1. La₄Pb₃ in #220: vdW-DF-cx (remark: doubtful: it includes the strain energy of another functional's geometry) ΔHf -0.6 eV/atom; vs expt.: formation enthalpy = -489 kJ/mol (give or take 0.022, at 300 K, by direct isoperibol calorimetry)
2. Heusler Ni2FeSi in Fm-3m: DFT-PBE (remark: without LO-TO splitting) highest optical phonon frequency at Γ 278 cm⁻¹
3. CaReH9 in P63/mmc: DFT-PBE elastic tensor component C13 23.62 GPa, elastic tensor component C33 98.46 GPa, elastic tensor component C44 3.71 GPa
4. ordered MgTe₀.₅S₀.₅ in #123: SevenNet-l3i5 (machine-learned potential) elastic tensor component C44 30.83 GPa, νH 0.263, polycrystalline P-wave velocity 4.991 km/s, polycrystalline shear wave velocity 2.829 km/s, θD from the mean sound velocity 332.8 K
5. AlB₃As₄ in #187: hybrid DFT (HSE06) calculated lowest direct bandgap 0.942 eV
6. Hf3ZrN4 in Cmmm, at 3 GPa: DFT-PBE volume per atom 12 Å3/atom
7. SnWSe4 in P2/m: rev-vdW-DF2 distance from tungsten to the closest atom in its first coordination shell 2.509 Å, d_max from W to its first coordination shell 2.578 Å
8. sphene (calcium titanosilicate) in #15, +4.5% biaxial strain in (100), no Poisson relaxation: DFT-PBEsol mean nearest-neighbour (NN) spacing 1.821 Å, distance from oxygen to the closest atom in its first coordination shell 1.665 Å, d_max from O to its first coordination shell 1.932 Å
9. Al₆P₅N in #157: DFT-PBEsol cell length a 6.453 Å, unit-cell parameter c 6.092 Å, mass density 2.500 g/cc, mean nearest-neighbour (NN) spacing 2.171 Å, distance from nitrogen to the closest atom in its first coordination shell 1.932 Å, d_max from N to its first coordination shell 1.952 Å
10. aluminium tantalate in #115, external pressure of 8 GPa: DFT-PBE (remark: doubtful) electron effective mass m* 0.84 m_e
11. Cd₃ZnS₂Se₂ in #6, under biaxial strain of -2.4% in the (001) plane: Stillinger-Weber (force field) total energy per atom referenced to zero strain 12.57 meV/atom, average in-plane stress (tensile positive) -3.428 GPa
12. normal spinel dizinc stannate: DFT-PBE νH 0.358, polycrystalline P-wave velocity 5.853 km/s, polycrystalline shear wave velocity 2.754 km/s, θD from the mean sound velocity 403.2 K
13. NaCl-type lutetium monosulfide, under biaxial strain of -2% in the (110) plane: PBE+D3(BJ) calculated band-gap energy 0.0 eV
14. KYHg₂Cl₈ in #8: DFT-PBE electron effective mass m* 0.85 m_e
15. hollandite KCr₄O₈: PBE+U ΔHf -2.1 eV/atom
16. ordered CrP₀.₅As₀.₅ in #187, external pressure of 4.5 GPa: optB88-vdW magnetic moment 1.0 μB/atom